r2SCAN+rVV10 predicts that ZnBr3Cl (P2_1/m, monoclinic) has a V/N of 28 Å³ per atom.
r2SCAN gives ordered SnSe0.5S1.5 (R-3m, rhombohedral) a V/N of 26 Å³ per atom.
HSE06 gives Cs2NaIrF6 (Fm-3m, cubic) a calculated minimum direct energy gap of 4.51 eV.
HSE06 gives LiAsSe2 (Cc) a V/N of 23 Å³ per atom. In the lab, it shows a volume of 21.74 Å³/atom (100 K, diffraction).
r2SCAN+rVV10 gives AcOCl (P4/nmm, tetragonal) a calculated band gap Eg of 4.7 eV.
rev-vdW-DF2 predicts that CaBiI2 (R-3m, rhombohedral) has a V/N of 40 Å³ per atom.
r2SCAN, from the optical spectrum gives LiPtBi (F-43m, cubic) (wavelength: 450, thickness: 10) an intraband plasma frequency of 6.49 eV.
r2SCAN+rVV10 gives NbS2Br2 (C2/m, monoclinic) a static dielectric constant κ of 6.
r2SCAN, from the optical spectrum predicts that pyrite-type PdAs2 has an intraband plasma frequency of 2.04 eV.
r2SCAN predicts that CaAg2 (I4/mmm, tetragonal) has a theoretical density of 6.44 g/cm³, an energy relative to the most stable decomposition products of 65 meV/atom, an energy of cohesion of 2.82 eV atom⁻¹ and a density of states at the Fermi level of 0.44 per eV per atom.
r2SCAN gives half-Heusler LiInSn a theoretical density of 5.26 g/cm³, an energy relative to the most stable decomposition products of -43 meV/atom and an energy of cohesion of 2.71 eV atom⁻¹.
derived from strained cells' stresses (r2SCAN+rVV10) gives Rb3Au3Sb2 (R-3m, rhombohedral) (temperature: 600, carriers: holes, doping: 19) a compressional wave speed cL of 2.2 km/s.
r2SCAN gives KAlO2 (I-42d) a theoretical density of 2.83 g/cm³.
r2SCAN predicts that DyCoIn5 (P4/mmm, tetragonal) (remark: 4f levels left out) has a calculated band gap Eg of 0.0 eV.
r2SCAN gives BaZn2V2O8 (P-3) (remark: without LO-TO splitting) a highest Γ-point phonon frequency of 995 cm^-1.
HSE06 predicts that CsTeO3 (Fm-3m, cubic) has a calculated band gap Eg of 0.5 eV.